DFT results

With r2SCANh, we obtain for NiAs-type MnSe [No. 194] a formation energy per atom of -1.07 eV per atom. Experiment gives MnSe (α, Fm-3m) a formation enthalpy of -171.5 kJ/mol (298.15 K). Calculations on InAlP2 [Cm] with HSEsol yield a calculated energy gap of 2.39 eV. In experiments on In0.5Al0.5P (zincblende random alloy, F-43m), the smallest direct gap is 2.6 eV (film, low-temperature optical absorption). Calculations on B1 LiF (metal: Li) with r2SCAN meta-GGA yield a reductive stability limit versus lithium metal of 0.00 V, a Li capacity of the first reduction step of 0 mAh/g, an oxidation potential vs. Li metal of 6.34 V and a Li capacity of the first oxidation step of 1033 mAh/g. Calculations on Bi4CdCaBa4 [No. 23] with r2SCAN+rVV10 yield a crystal density of 6.26 g cm⁻³, a decomposition energy (negative if stable) of 25 meV/atom and an atomisation energy per atom of 3.30 eV per atom. With r2SCAN meta-GGA, we obtain for Mo3MgS4 [No. 2] a crystal density of 5.16 g cm⁻³, a decomposition energy (negative if stable) of -16 meV/atom and an atomisation energy per atom of 4.79 eV per atom. With r2SCAN meta-GGA, we obtain for Eu2BrClF2 [No. 129] an average volume per atom of 20.5 Å³/atom. With an optimally tuned hybrid (PBE-based, with a spin-orbit correction), we obtain for Tl2SnBr6 [Fm-3m] a calculated smallest vertical gap minus fundamental gap at the optimally tuned hybrid level of 0.00 eV. Calculations on ScFeRu3Si3 [R-3m] with r2SCAN meta-GGA yield a crystal density of 7.99 g cm⁻³, a decomposition energy (negative if stable) of 137 meV/atom, an atomisation energy per atom of 5.78 eV per atom and a density of states at the Fermi level of 0.23 per eV per atom.